Calculated properties

Q: What does DFT (r2SCAN) give for PdBaH2 [P4/mmm]?
A: The net magnetic moment μ is 0.00 μB per atom.

Q: What does r2SCAN+rVV10 give for Ba2Sb3 [Immm]?
A: The formation enthalpy is -1.02 eV per atom.

Q: What does PBEsol with the coupling to phonons give for ZrSiS [P4/nmm]?
A: The Sommerfeld constant γ is 1.14 mJ/(mol K²).

Q: What does r2SCAN+rVV10 give for SnCdTl2Se4 [I-42m]?
A: The ε(0) is 24.5.

Task: estimate the phonons alone in r2SCAN, at 300 K result for CsCl-type BePd.
Answer: electron λ_mfp(300 K) 11.8 nm

Q: What does DFT (r2SCAN) give for Hf3TiC3N [Pm-3m]?
A: The formation enthalpy is -1.30 eV per atom.

Task: estimate the hybrid DFT (HSE06) result for HfK2F6 [P-3m1].
Answer: calculated Eg (direct) 9.52 eV

Task: estimate the DFT-PBEsol result for VFeTlS4 [I222].
Answer: volume per atom 23.3 A^3/atom

Q: What does DFT-PBEsol give for Cu3Te2S [Amm2]?
A: The net magnetic moment μ is 0.00 μB per atom.

Task: estimate the DFT (r2SCAN) result for ordered BSe0.25S0.75 [P3m1].
Answer: m*_DOS,h 1.24 m_0, separation ΔE between the top valence band and the next lower band at the hole band edge 0.46 eV, smallest separation ΔE_min to the next band for near-edge hole states 0.40 eV and limited electron DOS mass 1.15 m_0

Task: estimate the DFT (r2SCAN) result for In5CoY [P4/mmm].
Answer: bulk resistivity at room temperature 13.7 uOhm cm

Q: What does DFT (r2SCAN) give for MgTiO2 [R3m] (temperature: 300)?
A: The relative increase in r²SCAN κ_lat at T = 300 K on removing phonon-isotope scattering is 19.1 %.

Q: What does DFT (r2SCAN) give for ScBrF2 [P4/mmm]?
A: The ε(0) is 13.6.

Q: What does r2SCAN+rVV10 give for Tl3AsTe3 [P2_13]?
A: The calculated Eg (direct) is 0.88 eV.

Q: What does derived from G0W0@r2SCAN give for HfInCl4F [C2/m]?
A: The calculated QP gap at the G0W0 level is 4.84 eV.

Q: What does DFT (r2SCAN) give for chalcopyrite-type FeAgS2?
A: The density is 4.55 g/cm³, the E_hull (compound itself excluded from the hull) is -30 meV atom⁻¹ and the atomisation energy per atom is 3.80 eV per atom.
Experiment gives FeAgS2 (I-42d) a density of 4.53 g/cm³ (chalcopyrite).

Q: What does hybrid DFT (HSE06) give for thortveitite-type In2Ge2O7 [C2/m]?
A: The volume per atom is 13.0 A^3/atom.
Measurements on In2Ge2O7 (C2/m) find a volume of 12.73 Å³/atom (300 K, diffraction).

Q: What does DFT (r2SCAN) give for BePd7 [R3]?
A: The formation enthalpy is -0.10 eV per atom.

Task: estimate the DFT (r2SCAN) result for ZrSr2TeO6 [C2/m].
Answer: net magnetic moment μ 0.00 μB per atom

Task: estimate the DFT (r2SCAN) result for Mo3Sc2O12 [Ia-3d].
Answer: ε(0) 10.2

Q: What does DFT (r2SCAN) give for Zr6TcAs2 [P-62m]?
A: The net magnetic moment μ is 0.00 μB per atom.

Q: What does r2SCAN+D4 give for SbNTeO7 [P1]?
A: The formation enthalpy is -0.89 eV per atom.

Q: What does r2SCAN, of the electrons alone, at long wavelengths give for NbYBa2O6 [Fm-3m]?
A: The refractive index n is 2.100 and the n_max − n_min is 0.000.

Task: estimate the hybrid DFT (HSE06) result for Ga2InSe2S [Cm].
Answer: calculated bandgap 1.74 eV

Task: estimate the r2SCAN+U result for elpasolite CrNaK2F6.
Answer: density 3.17 g/cm³ and E_hull (compound itself excluded from the hull) -43 meV atom⁻¹

Task: estimate the DFT (r2SCAN) result for BaCl2O4 [Imm2] (remark: without LO-TO splitting).
Answer: maximum zone-center phonon frequency (no LO-TO splitting) 842 cm⁻¹

Q: What does DFT (r2SCAN) give for ThSi4O10 [P4/ncc]?
A: The high-frequency dielectric constant is 2.49, the min. optical phonon freq. (Γ point) is -6 cm⁻¹ and the maximum phonon frequency ω_max at Γ (with NAC) is 1299 cm⁻¹.

Task: estimate the DFT (r2SCAN) result for CdLi2SiO4 [I-42m].
Answer: net magnetic moment μ 0.00 μB per atom

Task: estimate the hybrid DFT (HSE06) result for VSbO4 [Cc].
Answer: calculated bandgap 2.33 eV

Task: estimate the PBEsol with the coupling to phonons result for ZrScN2 [P4/mmm].
Answer: Sommerfeld constant γ 2.83 mJ/(mol K²)

Q: What does DFT (r2SCAN) give for elpasolite-type InAgCs2F6?
A: The high-frequency dielectric constant is 2.51, the min. optical phonon freq. (Γ point) is 67 cm⁻¹ and the maximum phonon frequency ω_max at Γ (with NAC) is 492 cm⁻¹.

Q: What does r2SCAN+D4 give for alpha-TeO2 [P41212]?
A: The net magnetic moment μ is 0.00 μB per atom.